DFT results

PbVO2(SeO3)F (Pbca, no. 61), geometry: r2SCAN by r²SCANh → calculated least direct gap 3.78 eV
α-GeS by r2SCAN meta-GGA → volume 22 Å³/atom [expt.: volume 20.54 Å³/atom (diffraction)]
VOCl (Pmmn) by vdW-DF-cx → lattice constant a 3.179 Å, lattice constant b 3.852 Å, lattice constant c 7.605 Å [expt.: a = 3.78, b = 3.3, c = 7.91 Å (orthorhombic layered oxyhalide (FeOCl type), on the paper's own axes)]
Ba2ZnWO6 (Fm-3m) by r2SCAN meta-GGA → volume 13 Å³/atom [expt.: volume 13.37 Å³/atom (diffraction)]
TiOCl (Pmmn, no. 59) by r2SCAN meta-GGA (remark: in its own antiferromagnetic order) → magnetic moment 0.0 μB/atom
B2 CsCl by r²SCAN+rVV10 → highest phonon at Γ with LO-TO splitting 165 cm⁻¹, LO phonon at Γ 165 cm⁻¹ [expt.: zone-centre LO phonon 160 cm⁻¹ (CsCl type)]
CsCl-type TmCd (Pm-3m, no. 221) by SCAN → elastic constant C33 91.4 GPa, elastic constant C44 52.2 GPa, elastic constant C66 52.2 GPa
olivine Cd2GeO4 by DFT (PBE) → volume 14 Å³/atom [expt.: volume 13.54 Å³/atom (diffraction)]
GdRh2Si2 (I4/mmm) by vdW-DF2 (remark: in its own antiferromagnetic order) → magnetic moment 0.0 μB/atom
fluorite-type BaF2 by revPBE (remark: without LO-TO splitting) → highest zone-center phonon 218 cm-1 [expt.: highest zone-centre phonon 240.9 cm⁻¹ (fluorite, single crystal, 300 K, Raman spectroscopy)]
NaCl-type LaTe by RPBE → isotropic shear modulus 20.0 GPa, isotropic Young's modulus 53.1 GPa, isotropic Poisson's ratio 0.324, elastic constant C11 124 GPa, elastic constant C12 13.2 GPa, elastic constant C13 13.2 GPa
alpha-CoI2 by optB88-vdW → spin moment of Co 1.24 μB
Magnéli phase V5O9 by SCAN → formation energy -2.7 eV/atom [expt.: formation enthalpy -3393 kJ/mol (powder, 298.15 K, combustion calorimetry)]
YB6 (Pm-3m, no. 221) by r²SCANh → Debye temperature 738 K [expt.: Debye temperature 706 K (CaB6-type cubic, single crystal, calorimetric, low-temperature specific heat)]
zircon-type GdVO4 by r²SCAN+rVV10 → spin moment of Gd 6.87 μB
IrS2 (Pnma) by HSE06+D3 → lattice constant a 19.497 Å, lattice constant b 3.538 Å, lattice constant c 5.554 Å [expt.: a = 19.791, b = 3.567, c = 5.624 Å (diffraction, on the paper's own axes)]
ErSi (Cmcm) by DFT (PBEsol) → formation energy -0.9 eV/atom
Sb5O7I (P21/c) by r²SCAN+D3 → lattice constant a 6.790 Å, lattice constant b 12.697 Å, lattice constant c 13.505 Å, cell angle β 121.19 degrees
orthorhombic perovskite ScAlO3 by r²SCAN0 → elastic constant C33 440 GPa, elastic constant C44 136 GPa, elastic constant C66 181 GPa
LaSbS2Br2 (P2_1/c, no. 14) by rVV10 → lattice constant a 8.871 Å, lattice constant b 9.317 Å, lattice constant c 17.267 Å, cell angle β 104.57 degrees
spinel Sn3N4 (Fd-3m, no. 227) by vdW-DF-cx → calculated least direct gap 0.44 eV [expt.: band gap 1.55 eV (γ, spinel)]
cubic UN by BLYP → lattice constant a 4.957 Å [expt.: a = 4.89 Å]
spinel CdCr2Se4 by r²SCAN+rVV10 → cohesive energy 3.63 eV per atom
BaGa4Se7 (Pc, no. 7) by PBE+D3 → volume 26 Å³/atom [expt.: volume 26.01 Å³/atom (93 K, diffraction)]
alpha-NaVO3 by r²SCAN+D4 → volume 14 Å³/atom [expt.: NaVO3 (Cc): volume 13.74 Å³/atom (diffraction)]
rock-salt CaO (Fm-3m) by HSE06 hybrid DFT → formation energy -3.0 eV/atom [expt.: formation enthalpy -635.5 kJ/mol (298.15 K)]
NbMn2 (P6_3/mmc, no. 194) by HSEsol → spin moment of Nb 0.13 μB, spin moment of Mn 3.82 μB
Fe2P-type Ni2P by DFT-LDA → formation energy -0.6 eV/atom [expt.: formation enthalpy -44 kcal/mol (298 K)]
HgCdSBr (Cmmm, no. 65) by DFT-LDA → volume 25 Å³/atom
fergusonite SmNbO4 by PBE+D3 → lattice constant a 7.211 Å, lattice constant b 11.217 Å, lattice constant c 5.157 Å, cell angle β 131.71 degrees [expt.: b = 11.18 Å (powder XRD, on the paper's own axes)]
permingeatite (Cu3SbSe4) by PBE+D3 → volume 22 Å³/atom [expt.: volume 22.59 Å³/atom (diffraction)]
zinc-blende CdTe (F-43m), on the r2SCAN+rVV10 structure by G0W0 and the Wannier-Mott model, for the lowest exciton, which may be dark or indirect (remark: with the binding by the Wannier–Mott model) → calculated optical gap 1.78 eV [expt.: band gap 1.5 eV (zinc blende)]